DFT results

Calculations on inverse spinel NFO (Imma) with HSE06+D3 (remark: D3 may have made this false) yield a V/N of 10 A^3/atom. In the lab, RhGa (Pm-3m) shows a volume of 13.55 Å³/atom (diffraction). Calculations on B2 RhGa (Pm-3m) with PBE+D3 yield a V/N of 14 A^3/atom. Measurements on Ag2MoO4 (Fd-3m) find a volume of 14.45 Å³/atom (298 K, diffraction). Calculations on Ag2MoO4 (Fd-3m) with rVV10 yield a V/N of 15 A^3/atom. Experimentally, K2Mn(SO4)2·2H2O (P-1) has a volume of 11.94 Å³/atom (diffraction). With optB86b-vdW, we obtain for triclinic K2Mn(SO4)2·2H2O (P-1) a V/N of 12 A^3/atom. Calculations on cubic AlV4S8 (F-43m) with vdW-DF3-opt2 yield a V/N of 17 A^3/atom. Experiment gives MnAs (Pnma) a volume of 16.73 Å³/atom (diffraction). With LAK, we obtain for α-manganese arsenide (P63/mmc) a V/N of 19 A^3/atom. Measurements on BaIn2O4 (P21/c) find a volume of 14.68 Å³/atom (diffraction). With PBEsol, we obtain for BaIn2O4 (P21/c) a V/N of 15 A^3/atom. With PBEsol, at 300 K with vibrations, on the crystal relaxed again in that, we obtain for alpha-lithium iridate (C2/m) a V/N of 9 A^3/atom. Experiment gives Pb5S2I6 (C2/m) a volume of 35.26 Å³/atom (diffraction). With optB88-vdW, we obtain for monoclinic Pb5S2I6 (C2/m) a V/N of 37 A^3/atom. When Cu2ZnGeSe4 (I-42m) is measured, the volume is 21.73 Å³/atom (diffraction). Calculations on stannite CZGSe with RPBE yield a V/N of 23 A^3/atom. In the lab, TlBr (Pm-3m) shows a volume of 31.52 Å³/atom (diffraction). With r2SCAN-L, we obtain for CsCl-type thallium(I) bromide a V/N of 32 A^3/atom. Calculations on tetragonal sodium tetrahydroborate (P42/nmc) with HSE06+D3 yield a V/N of 8 A^3/atom. Measurements on LaB6 (Pm-3m) find a volume of 10.26 Å³/atom (diffraction). Calculations on cubic LaB6 (lanthanum hexaboride) (Pm-3m) with SCAN yield a V/N of 10 A^3/atom. In experiments on K2Te (Fm-3m), the volume is 45.15 Å³/atom (diffraction). Calculations on antifluorite potassium telluride with LAK yield a V/N of 46 A^3/atom. In experiments on Cr2O3 (R-3c), the volume is 9.62 Å³/atom (diffraction). With r2SCAN+U, we obtain for Cr2O3 (R-3c) a V/N of 10 A^3/atom. As measured, AgInO2 (R-3m) has a volume of 14.63 Å³/atom (diffraction). With RPBE, we obtain for delafossite AgInO2 (R-3m) a V/N of 16 A^3/atom.